DFT results

1. CoFe2In (space group P4/mmm, tetragonal): PET-OMat-S (machine-learned potential) elastic modulus C44 77.35 GPa, Voigt-Reuss-Hill Poisson ratio ν_VRH 0.325
2. CdHgTe3Zn (space group P3m1, trigonal): MACE-MPA-0 (machine-learned potential) elastic modulus C44 12.02 GPa, Voigt-Reuss-Hill Poisson ratio ν_VRH 0.329, longitudinal wave velocity of the polycrystalline aggregate 3.028 km s⁻¹, isotropic aggregate VS 1.530 km s⁻¹, Debye temperature ΘD from the average sound velocity 156.9 K
3. Si3C2Ge (space group I-4m2): PET-MAD-S 1.6 (machine-learned potential) elastic modulus C44 117.1 GPa
4. MnFeCo6 (space group P4/mmm): MEAM (force field) elastic modulus C44 103.0 GPa
5. ordered Sc0.5In0.5N (space group R-3m, rhombohedral): MACE-MPA-0 (machine-learned potential) elastic modulus C44 77.27 GPa
6. HgPb3Se4 (space group R-3m, rhombohedral): GFN1-xTB (tight binding) elastic modulus C44 73.16 GPa, Voigt-Reuss-Hill Poisson ratio ν_VRH 0.300, longitudinal wave velocity of the polycrystalline aggregate 3.888 km s⁻¹, isotropic aggregate VS 2.079 km s⁻¹, Debye temperature ΘD from the average sound velocity 235.8 K
7. BaSrRu2O6 (space group P4/mmm): SevenNet-0 (machine-learned potential) elastic modulus C44 61.71 GPa, Voigt-Reuss-Hill Poisson ratio ν_VRH 0.337, longitudinal wave velocity of the polycrystalline aggregate 5.622 km s⁻¹, isotropic aggregate VS 2.788 km s⁻¹, Debye temperature ΘD from the average sound velocity 396.0 K
8. BaSc2Zr (space group P-6m2, hexagonal): PET-OMat-S (machine-learned potential) elastic modulus C44 4.73 GPa, Voigt-Reuss-Hill Poisson ratio ν_VRH 0.360, longitudinal wave velocity of the polycrystalline aggregate 3.401 km s⁻¹, isotropic aggregate VS 1.589 km s⁻¹, Debye temperature ΘD from the average sound velocity 172.8 K
9. L12 Pt3Sn (space group Pm-3m, cubic): r2SCAN meta-GGA elastic modulus C44 74.57 GPa, Voigt-Reuss-Hill Poisson ratio ν_VRH 0.365, longitudinal wave velocity of the polycrystalline aggregate 4.182 km s⁻¹, isotropic aggregate VS 1.928 km s⁻¹, Debye temperature ΘD from the average sound velocity 255.0 K
10. Mg6S2Se3Te (space group P3m1): MACE-MPA-0 (machine-learned potential) elastic modulus C44 14.88 GPa, Voigt-Reuss-Hill Poisson ratio ν_VRH 0.342, longitudinal wave velocity of the polycrystalline aggregate 4.836 km s⁻¹, isotropic aggregate VS 2.371 km s⁻¹, Debye temperature ΘD from the average sound velocity 264.4 K
11. AlGaN3Y (space group P3m1, trigonal): PET-MAD-S 1.6+D3(BJ) (machine-learned potential) elastic modulus C44 93.13 GPa
12. In2Te5 (space group I4/m): PET-OMat-S+D3(BJ) (machine-learned potential) elastic modulus C44 13.58 GPa, Voigt-Reuss-Hill Poisson ratio ν_VRH 0.230, longitudinal wave velocity of the polycrystalline aggregate 2.728 km s⁻¹, isotropic aggregate VS 1.615 km s⁻¹, Debye temperature ΘD from the average sound velocity 165.2 K
13. LiPd2Sn (space group Fm-3m): DFT (PBE) elastic modulus C44 54.78 GPa, Voigt-Reuss-Hill Poisson ratio ν_VRH 0.401
14. B4InSb5 (space group R3m, rhombohedral): PET-OMAD-S (machine-learned potential) elastic modulus C44 8.86 GPa, Voigt-Reuss-Hill Poisson ratio ν_VRH 0.353, longitudinal wave velocity of the polycrystalline aggregate 3.970 km s⁻¹, isotropic aggregate VS 1.890 km s⁻¹, Debye temperature ΘD from the average sound velocity 231.1 K
15. GaAlSb2 (space group P3m1): DFT (PBEsol) elastic modulus C44 22.85 GPa, Voigt-Reuss-Hill Poisson ratio ν_VRH 0.267, calculated Vickers hardness (empirical relation) 4.383 GPa, longitudinal wave velocity of the polycrystalline aggregate 4.327 km s⁻¹, isotropic aggregate VS 2.439 km s⁻¹, Debye temperature ΘD from the average sound velocity 263.1 K; vs expt.: Al0.5Ga0.5Sb (alloy, F-43m): Knoop hardness 335 kgf/mm² (polycrystal)
16. B2 AgCd, in the MgAg lattice: r2SCAN+rVV10 elastic modulus C44 68.40 GPa, Voigt-Reuss-Hill Poisson ratio ν_VRH 0.395
17. HfSiC2 (space group R3m): DFT (PBE) elastic modulus C44 -2.33 GPa
18. PdNi2 (space group P-3m1): EAM (force field) elastic modulus C44 47.11 GPa
19. ClFe2N (space group P3m1, trigonal): PET-OMat-S (machine-learned potential) elastic modulus C44 31.09 GPa, Voigt-Reuss-Hill Poisson ratio ν_VRH 0.287, longitudinal wave velocity of the polycrystalline aggregate 4.771 km s⁻¹, isotropic aggregate VS 2.605 km s⁻¹, Debye temperature ΘD from the average sound velocity 364.9 K
20. ordered AlAs0.75P0.25 (space group P3m1, trigonal): SevenNet-l3i5+D3(BJ) (machine-learned potential) elastic modulus C44 26.15 GPa, Voigt-Reuss-Hill Poisson ratio ν_VRH 0.322, calculated Vickers hardness (empirical relation) 4.844 GPa, longitudinal wave velocity of the polycrystalline aggregate 5.967 km s⁻¹, isotropic aggregate VS 3.060 km s⁻¹, Debye temperature ΘD from the average sound velocity 364.0 K
21. Zr2Zn (space group I4/mmm): PET-MAD-S 1.6 (machine-learned potential) elastic modulus C44 72.53 GPa, Voigt-Reuss-Hill Poisson ratio ν_VRH 0.342, longitudinal wave velocity of the polycrystalline aggregate 4.473 km s⁻¹, isotropic aggregate VS 2.192 km s⁻¹, Debye temperature ΘD from the average sound velocity 268.3 K
22. NbN (space group Fm-3m): r2SCAN meta-GGA elastic modulus C44 83.73 GPa, Voigt-Reuss-Hill Poisson ratio ν_VRH 0.314, longitudinal wave velocity of the polycrystalline aggregate 7.837 km s⁻¹, isotropic aggregate VS 4.079 km s⁻¹, Debye temperature ΘD from the average sound velocity 616.1 K; vs expt.: C44 117 GPa (295 K, neutron scattering), Poisson's ratio 0.26 (sound velocity), Debye temperature 363 K (calorimetric, heat capacity); NbN (hexagonal epsilon-NbN, P63/mmc): longitudinal speed of sound 8.77 km/s (ceramic, 300 K, ultrasonic interferometry), transverse speed of sound 4.91 km/s (ceramic, 300 K, ultrasonic interferometry)
23. Co3Fe2Pt3 (space group R-3m, rhombohedral): EAM (force field) elastic modulus C44 63.11 GPa
24. AuGaSe2 (space group P3m1, trigonal): SevenNet-l3i5 (machine-learned potential) elastic modulus C44 6.32 GPa